{"formula": "CdHg₂O₆Se", "sg": "P-1", "case": "Cl on the O site (site 1 of 6), 1 of 24 replaced", "xc": "PBEsol+D3", "calculated energy gap between occupied and unoccupied states [eV]": 0.233}
{"formula": "CuGa₄Ni₂Y(10-10) slab", "sg": "R-3m", "case": "d_slab = 5.8 Å", "xc": "DFT (r2SCAN)", "remark": "doubtful: the cells may differ in a second way, such as a distortion that only some of them made, so their differences needn't come from the stated change", "surface energy γ [J/m²]": 1.48}
{"formula": "MnSn4Te5", "sg": "I4", "xc": "revTPSS", "maximum local spin moment [Bohr magnetons]": 4.270}
{"formula": "MgAgAs-type ErPdSb", "xc": "DFT (PBEsol)", "unit cell dimension a [angstrom]": 6.512, "measured": "a = 6.472 Å (single crystal, single-crystal X-ray diffraction)"}